{"compound": "CsCl-type CoHf", "method": "r²SCAN", "density of states within about 0.4 eV of the Fermi level [states/eV per atom]": 0.430, "spin polarisation near the Fermi level [%]": 64.67, "highest zone-centre vibration of the computed cell [cm⁻¹]": 187.9, "largest spin moment on one atom [μB]": 1.418}
{"compound": "Ba2SrSiCl2", "space_group": "Immm, orthorhombic", "method": "PBEsol", "remark": "doubtful: it relaxed to a cell whose proportions differ from the given one's by over 8%", "density of states within about 0.4 eV of the Fermi level [states/eV per atom]": 0.387}
{"compound": "SrSb3", "space_group": "C2/m, monoclinic", "method": "PBEsol", "density of states within about 0.4 eV of the Fermi level [states/eV per atom]": 0.241}
{"compound": "tungsten trisulphide", "space_group": "P6/mmm, hexagonal", "method": "PBEsol", "density of states within about 0.4 eV of the Fermi level [states/eV per atom]": 0.506, "highest zone-centre vibration of the computed cell [cm⁻¹]": 466.6}
{"compound": "HfTa3Rh4", "space_group": "Cm, monoclinic", "method": "optB88-vdW", "density of states within about 0.4 eV of the Fermi level [states/eV per atom]": 0.763}
{"compound": "Cs4Mg2Pb2As3P", "space_group": "Fmm2", "system": "on the lattice of Cs4Mg2Cd2As3P", "method": "PBEsol", "density of states within about 0.4 eV of the Fermi level [states/eV per atom]": 0.261}
{"compound": "W3V", "space_group": "Fm-3m, cubic", "method": "HSE06", "density of states within about 0.4 eV of the Fermi level [states/eV per atom]": 0.342}
{"compound": "Sc6Pd3LiAg2", "space_group": "Immm, orthorhombic", "method": "OFR2", "density of states within about 0.4 eV of the Fermi level [states/eV per atom]": 0.764}
{"compound": "Nb9Fe2Ru", "space_group": "C2/m, monoclinic", "system": "+2% isotropic strain within the (001) plane", "method": "optB88-vdW", "density of states within about 0.4 eV of the Fermi level [states/eV per atom]": 0.863}
{"compound": "Co4HfZrGe4", "space_group": "Cmmm", "method": "AM05", "density of states within about 0.4 eV of the Fermi level [states/eV per atom]": 0.727}
{"compound": "Ti3AsN2", "space_group": "P63/mmc, hexagonal", "system": "with the lattice vectors of Ti3AuN2", "method": "r²SCAN", "remark": "doubtful: the average over energy may be far from the value at the Fermi level itself, and can even change the other way", "density of states within about 0.4 eV of the Fermi level [states/eV per atom]": 0.616}
{"compound": "W2O2Cl5F", "space_group": "C2/m", "method": "r²SCAN+rVV10", "density of states within about 0.4 eV of the Fermi level [states/eV per atom]": 0.617, "highest zone-centre vibration of the computed cell [cm⁻¹]": 824.8}
{"compound": "PtAgCu3", "space_group": "Cm, monoclinic", "method": "vdW-DF-cx", "density of states within about 0.4 eV of the Fermi level [states/eV per atom]": 0.346}
{"compound": "SrCu2Si2", "space_group": "Fmmm, orthorhombic", "method": "LDA", "density of states within about 0.4 eV of the Fermi level [states/eV per atom]": 0.329}
{"compound": "CdSnSe2", "space_group": "C2/m", "method": "HISS", "density of states within about 0.4 eV of the Fermi level [states/eV per atom]": 0.117}
{"compound": "SrPd5", "space_group": "P6/mmm, hexagonal", "method": "AM05", "density of states within about 0.4 eV of the Fermi level [states/eV per atom]": 0.843, "highest zone-centre vibration of the computed cell [cm⁻¹]": 260.7}
{"compound": "Ti6Al3C2N", "space_group": "Cm, monoclinic", "system": "+2.4% isotropic strain within the (010) plane", "method": "LDA", "density of states within about 0.4 eV of the Fermi level [states/eV per atom]": 0.491}
{"compound": "Pt2Cu3Ag3", "space_group": "Fmmm, orthorhombic", "method": "LDA", "density of states within about 0.4 eV of the Fermi level [states/eV per atom]": 0.383}
{"compound": "TiRhAg2Al8", "space_group": "P422, tetragonal", "method": "optB88-vdW", "density of states within about 0.4 eV of the Fermi level [states/eV per atom]": 0.472}
{"compound": "Co2InB2", "space_group": "Cmmm", "method": "PBEsol+SOC", "density of states within about 0.4 eV of the Fermi level [states/eV per atom]": 0.521}
{"compound": "GaAl2N2P", "space_group": "Cm, monoclinic", "method": "HSE12s", "density of states within about 0.4 eV of the Fermi level [states/eV per atom]": 0.042}
{"compound": "YZnPtGe2", "space_group": "F222, orthorhombic", "method": "r²SCAN", "density of states within about 0.4 eV of the Fermi level [states/eV per atom]": 0.197, "highest zone-centre vibration of the computed cell [cm⁻¹]": 281.6}
{"compound": "NbMoPt6Zn4", "space_group": "I4/mmm", "method": "HSEsol", "density of states within about 0.4 eV of the Fermi level [states/eV per atom]": 0.308}
{"compound": "eta-manganese(II) nitride", "system": "ε_[001] = -0.8%, uniaxial", "method": "r²SCAN+rVV10", "density of states within about 0.4 eV of the Fermi level [states/eV per atom]": 0.317, "largest spin moment on one atom [μB]": 3.488, "lab value": "unstrained Mn3N2 (I4/mmm): ordered moment = 3.4 μB (for Mn, 11 K, neutron powder diffraction)"}